{"compound": "In2Mg2ScBa", "space_group": "P-3m1", "method": "LAK", "V/N [A^3/atom]": 30.0}
{"compound": "Al3Fe3PtRu2Ti3", "space_group": "Imm2", "method": "HSEsol", "V/N [A^3/atom]": 12.8}
{"compound": "Hf3O", "space_group": "R-3c", "method": "DFT (PBEsol)", "V/N [A^3/atom]": 16.8}
{"compound": "InY4Zn2Al", "space_group": "R-3m", "method": "HSE06 hybrid DFT", "V/N [A^3/atom]": 24.1}
{"compound": "AuBa2Sb", "space_group": "R-3m", "method": "r2SCAN meta-GGA", "V/N [A^3/atom]": 35.3}
{"compound": "CuV2CS2", "space_group": "P3m1", "method": "r2SCAN meta-GGA", "V/N [A^3/atom]": 12.7}
{"compound": "ordered RbKSe0.25S0.75", "space_group": "Pm", "method": "HSE06 hybrid DFT", "V/N [A^3/atom]": 33.8}
{"compound": "GaBN2", "space_group": "Cm", "method": "DFT-LDA", "V/N [A^3/atom]": 8.4}
{"compound": "AlInCaF6", "space_group": "P312", "method": "DFT (PBEsol)", "V/N [A^3/atom]": 16.7}
{"compound": "Nb4GePN2", "space_group": "P-6m2", "method": "r2SCAN-L", "V/N [A^3/atom]": 13.9}
{"compound": "Li8Po3Te", "space_group": "Pm-3m", "method": "r2SCAN+rVV10", "V/N [A^3/atom]": 24.1}
{"compound": "Y2CaO4", "space_group": "Fd-3m", "method": "HSE06 hybrid DFT", "V/N [A^3/atom]": 15.7}
{"compound": "Al3P2As", "space_group": "P-4m2", "method": "SCAN+rVV10", "V/N [A^3/atom]": 21.1}
{"compound": "K2SrIn", "space_group": "P4/mmm", "method": "HISS+SOC", "V/N [A^3/atom]": 52.1}
{"compound": "Rb2CN2", "space_group": "C2/m", "method": "DFT (PBEsol)", "V/N [A^3/atom]": 20.1}
{"compound": "SnGe7Si4", "space_group": "P1", "method": "DFT (PBEsol)", "V/N [A^3/atom]": 22.6}
{"compound": "LaRa2SbO6", "space_group": "R-3", "method": "PET-MAD-S 1.6 (machine-learned potential)", "V/N [A^3/atom]": 16.8}
{"compound": "Sn5Al6", "space_group": "R-3c", "method": "HSE06 hybrid DFT", "V/N [A^3/atom]": 25.0}
{"compound": "SiTeS", "space_group": "Ima2", "method": "r2SCAN+D4", "V/N [A^3/atom]": 30.8}
{"compound": "ordered Sc0.75In0.25N", "space_group": "I4/mmm", "system": "-2% uniaxial deformation along [001]", "method": "DFT (PBEsol)", "V/N [A^3/atom]": 11.4}
{"compound": "ordered Ge0.5Sn0.5S1.5Te0.5", "space_group": "P3m1", "method": "r2SCAN+D3(BJ)", "V/N [A^3/atom]": 23.1}
{"compound": "rock-salt TiC", "space_group": "Fm-3m", "system": "+1% uniaxial deformation along [110]", "method": "r2SCAN meta-GGA", "V/N [A^3/atom]": 10.2, "experiment": "unstrained TiC (Fm-3m): volume = 10.13 Å³/atom (diffraction)"}
{"compound": "FeRh3Al2", "space_group": "P4/mmm", "system": "+3% uniaxial strain along [100]", "method": "r2SCAN meta-GGA", "V/N [A^3/atom]": 13.4}
{"compound": "Au2AgTeSe3I", "space_group": "Cm", "system": "+1.5% uniaxial deformation along [001]", "method": "PET-OMAD-S (machine-learned potential)", "V/N [A^3/atom]": 27.2}
{"compound": "MgY2Zn", "space_group": "Fm-3m", "method": "MS0", "V/N [A^3/atom]": 24.9}
{"compound": "InMoTaC", "space_group": "P-3m1", "method": "r2SCAN meta-GGA", "V/N [A^3/atom]": 15.1}
{"compound": "CuS", "space_group": "F-43m", "method": "DFT (PBEsol)", "V/N [A^3/atom]": 16.8, "experiment": "CuS (P63/mmc): volume = 16.96 Å³/atom (295 K, diffraction)"}
{"compound": "Cu5In", "space_group": "C2/m", "method": "DFT (PBEsol)", "V/N [A^3/atom]": 12.9}
{"compound": "LuO3", "space_group": "Cmcm", "system": "ε_biax = -2% in the (001) plane", "method": "r2SCAN meta-GGA", "V/N [A^3/atom]": 11.0}
{"compound": "SbNbO4", "space_group": "Cmc2_1", "system": "ε_biax = +1.6% in the (001) plane", "method": "SG4", "V/N [A^3/atom]": 14.0, "experiment": "unstrained SbNbO4 (Pna21): volume = 13.47 Å³/atom (diffraction)"}
{"compound": "MoGe", "space_group": "P213", "method": "vdW-DF-cx", "V/N [A^3/atom]": 15.4}
{"compound": "WMgS4", "space_group": "P2/c", "system": "ε_biax = -4.5% in the (100) plane", "method": "HSE06 hybrid DFT", "V/N [A^3/atom]": 19.5}